Compound & Space group & experiment & Theory & Remark & Result \\
\hline
NaLi$_2$Sb & #225 & - & DFT-HSE06 & without LO-TO splitting & highest Γ-point phonon frequency 301 1/cm \\
TaW$_2$S$_6$ & #8 & - & optB88-vdW & - & formation enthalpy -0.97 eV per atom \\
V$_3$N$_2$ & #166 & - & DFT-r2SCAN & - & volume 9.9 A^3/atom \\
ScZn$_3$P$_3$ & #160 & - & DFT-r2SCAN & - & net magnetic moment μ 0.00 Bohr magnetons per atom \\
Li$_2$MgBi & #225 & - & r²SCAN, for the best-conducting or the mean polarisation & - & threshold energy for interband transitions to give ε″ = 1 (most conductive or averaged polarisation) 1.30 eV; lowest plasmon energy ħω_p (highest-conductivity or averaged polarization) 1.36 eV \\
ilmenite-type TlSbO3 & R-3 & TlSbO3 (P6322): volume 17.40 Å³/atom (diffraction) & r²SCAN+rVV10 & - & volume 17.2 A^3/atom \\
SrZnAsP & #44 & - & DFT-r2SCAN & - & net magnetic moment μ 0.00 Bohr magnetons per atom \\
zinc indium selenide (ZnIn$_2$Se$_4$) & #38 & - & optB86b-vdW & - & formation enthalpy -0.54 eV per atom \\
PbHg$_2$SeS$_2$ & #5 & - & HSE06+D3 & - & computed minimum direct band gap 1.81 eV; crystallographic density D$_x$ 8.42 g/cm^3; formation energy with respect to competing phases 27 meV/atom \\
Na$_4$BaBi$_2$ & #160 & - & r²SCAN+rVV10 & - & formation enthalpy -0.64 eV per atom \\
InPo & #221 & - & r²SCAN+rVV10 & - & formation enthalpy -0.03 eV per atom \\
Mg3Rh4As & P4/mmm & - & DFT-r2SCAN & - & formation enthalpy -0.57 eV per atom \\